[SevenNet-0 (machine-learned potential)] Zr4AsSe3S2 (C2/m): volume = 23.4 Å³ per atom
[HSE12s] Sc5GeSe3S2 (Cm): volume = 21.1 Å³ per atom
[PBEsol] KRbCa2As2 (P4mm, no. 99): volume = 33.4 Å³ per atom
[r2SCAN] Mo2RhNi (I4/mmm, no. 139): volume = 13.8 Å³ per atom
[PBEsol] LaAu4Ag2 (I4/mmm): volume = 19.5 Å³ per atom
[r2SCAN0] La2Ni2O5 (P42/m, no. 84): volume = 13.0 Å³ per atom
[PBEsol] Mn2Se3 (R-3, no. 148): volume = 17.7 Å³ per atom
[HSE06] K2NaScF6 (I4/m, no. 87): volume = 15.4 Å³ per atom; vs measured: K2NaScF6 (Fm-3m): volume = 15.20 Å³/atom (diffraction)